Calculated properties

| Compound | Space group | Case | Theory | Result | lab value |
|---|---|---|---|---|---|
| Pd₂AuZn₃ | P4/mmm, #123 | under 10 GPa pressure | DFT-r2SCAN | theoretical band gap 0.00 eV | - |
| TaPd₂ | I4/mmm, #139 | - | DFT-r2SCAN | volume 15.8 A^3/atom | TaPd2 (Immm): volume = 15.36 Å³/atom (diffraction) |